DFT results

When Sn6S5Se (P-3m1) is calculated with PET-OMAD-S (machine-learned potential) (remark: without LO-TO splitting), the highest-frequency Γ mode without LO–TO splitting is 212 1/cm.

We ran SevenNet-l3i5 (machine-learned potential) on Pd7Ge2Si2 (P3m1) (remark: without LO-TO splitting) and found that its highest-frequency Γ mode without LO–TO splitting is 324 1/cm.

We ran PET-OMat-S (machine-learned potential) on Ni2CuIn3 (Cmmm) (remark: without LO-TO splitting) and found that its highest-frequency Γ mode without LO–TO splitting is 232 1/cm.

We ran PBE+D3(BJ) on TlGaSeTe (P-6m2) (remark: without LO-TO splitting) and found that its highest-frequency Γ mode without LO–TO splitting is 280 1/cm.

When C15 CaAl2 is calculated with PET-MAD-S 1.6 (machine-learned potential) (remark: without LO-TO splitting), the highest-frequency Γ mode without LO–TO splitting is 328 1/cm.

When Al4C2Ge (R3m) is calculated with PET-MAD-S 1.6 (machine-learned potential) (remark: without LO-TO splitting), the highest-frequency Γ mode without LO–TO splitting is 831 1/cm.

When AlB3N3P (Pmm2) is calculated with PBE+D3(BJ) (remark: without LO-TO splitting), the highest-frequency Γ mode without LO–TO splitting is 1280 1/cm.

When Sc5Ga2N7 (R-3m) is calculated with PET-OMat-S (machine-learned potential) (remark: without LO-TO splitting), the highest-frequency Γ mode without LO–TO splitting is 644 1/cm.

When TiIn (P4/mmm) is calculated with MS2 (remark: without LO-TO splitting), the highest-frequency Γ mode without LO–TO splitting is 257 1/cm.

When TiSiC2 (P3m1) is calculated with PBE (remark: without LO-TO splitting), the highest-frequency Γ mode without LO–TO splitting is 790 1/cm.

When V3WC4 (Pm-3m) is calculated with MACE-MPA-0 (machine-learned potential) (remark: without LO-TO splitting), the highest-frequency Γ mode without LO–TO splitting is 537 1/cm.

When wurtzite HgTe (P63mc) (+2.4% biaxial strain in the (11-20) plane, other dimensions held) is calculated with PBE (remark: without LO-TO splitting), the highest-frequency Γ mode without LO–TO splitting is 112 1/cm. Experimentally, HgTe (zinc blende, F-43m) has a highest zone-centre phonon of 116 cm⁻¹ (film, 1.5 K, resonant Raman scattering).

When YSc2Al3N6 (C2/m) is calculated with PBEsol (remark: without LO-TO splitting), the highest-frequency Γ mode without LO–TO splitting is 710 1/cm.

We ran SevenNet-0 (machine-learned potential) on brookite titanium dioxide (remark: without LO-TO splitting) and found that its highest-frequency Γ mode without LO–TO splitting is 799 1/cm. Measurements on TiO2 (rutile, P42/mnm) find a highest zone-centre phonon of 24.78 THz, or 826.6 cm⁻¹ (B2g mode, Raman scattering).

When SrHfRu6Si4 (P6/mmm) is calculated with SevenNet-0 (machine-learned potential) (remark: without LO-TO splitting), the highest-frequency Γ mode without LO–TO splitting is 471 1/cm.

We ran MACE-MPA-0 (machine-learned potential) on TaNb2CN2 (P-6m2) (remark: without LO-TO splitting) and found that its highest-frequency Γ mode without LO–TO splitting is 489 1/cm.

We ran rev-vdW-DF2 on Al2NP (P-6m2) (remark: without LO-TO splitting) and found that its highest-frequency Γ mode without LO–TO splitting is 711 1/cm.

When pyrite-type ruthenium disulfide (Pa-3) is calculated with PET-OMat-S (machine-learned potential) (remark: without LO-TO splitting), the highest-frequency Γ mode without LO–TO splitting is 416 1/cm.

We ran PET-OMat-S+D3(BJ) (machine-learned potential) on InGaSe2 (P-3m1) (remark: without LO-TO splitting) and found that its highest-frequency Γ mode without LO–TO splitting is 260 1/cm.

We ran SevenNet-l3i5 (machine-learned potential) on NaLaZr2O6 (P4/mmm) (remark: without LO-TO splitting) and found that its highest-frequency Γ mode without LO–TO splitting is 739 1/cm.

We ran PBEsol on In2GaAlO6 (P-6m2) (+2.4% biaxial strain in the (0001) plane) (remark: without LO-TO splitting) and found that its highest-frequency Γ mode without LO–TO splitting is 734 1/cm.

When SnGe3 (P63mc) ((0001) plane strained biaxially by +0.5%) is calculated with PBEsol (remark: without LO-TO splitting), the highest-frequency Γ mode without LO–TO splitting is 255 1/cm.

We ran PBEsol on Cd3MgS2Se2 (Cmm2) (remark: without LO-TO splitting) and found that its highest-frequency Γ mode without LO–TO splitting is 325 1/cm.

When NiAs-type scandium monotelluride (+3% (0001) biaxial strain, out-of-plane dimension fixed) is calculated with PBE (remark: without LO-TO splitting), the highest-frequency Γ mode without LO–TO splitting is 190 1/cm.

We ran r2SCAN on Tc2Al (I4/mmm) (-2.25% [001] uniaxial strain, lateral dimensions fixed) (remark: without LO-TO splitting) and found that its highest-frequency Γ mode without LO–TO splitting is 366 1/cm.

When TiHfCN (Cm) is calculated with PET-OMAD-S (machine-learned potential) (remark: without LO-TO splitting), the highest-frequency Γ mode without LO–TO splitting is 708 1/cm.

When HZO (P-4m2) ((001) plane strained biaxially by +2.4%) is calculated with PBE (remark: without LO-TO splitting), the highest-frequency Γ mode without LO–TO splitting is 610 1/cm.

We ran rVV10 on CuSnO2 (P4mm) (remark: without LO-TO splitting) and found that its highest-frequency Γ mode without LO–TO splitting is 509 1/cm.

When SnGeO4 (Cmmm) (+0.75% shear strain between [100] and [001]) is calculated with rigid-ion Morse (force field) (remark: without LO-TO splitting), the highest-frequency Γ mode without LO–TO splitting is 918 1/cm.

When CuAu-ordered GaAlN2 (P-4m2) ((110) plane strained biaxially by +1.5%) is calculated with PBEsol (remark: without LO-TO splitting), the highest-frequency Γ mode without LO–TO splitting is 680 1/cm.

When ZrTaSi4 (C2/m) is calculated with SevenNet-0 (machine-learned potential) (remark: without LO-TO splitting), the highest-frequency Γ mode without LO–TO splitting is 386 1/cm.

We ran LDA on zinc blende mercury selenide ((001) plane strained biaxially by +0.75%) (remark: without LO-TO splitting) and found that its highest-frequency Γ mode without LO–TO splitting is 133 1/cm. In the lab, unstrained HgSe (F-43m) shows a highest zone-centre phonon of 133 cm⁻¹ (90 K, Raman scattering).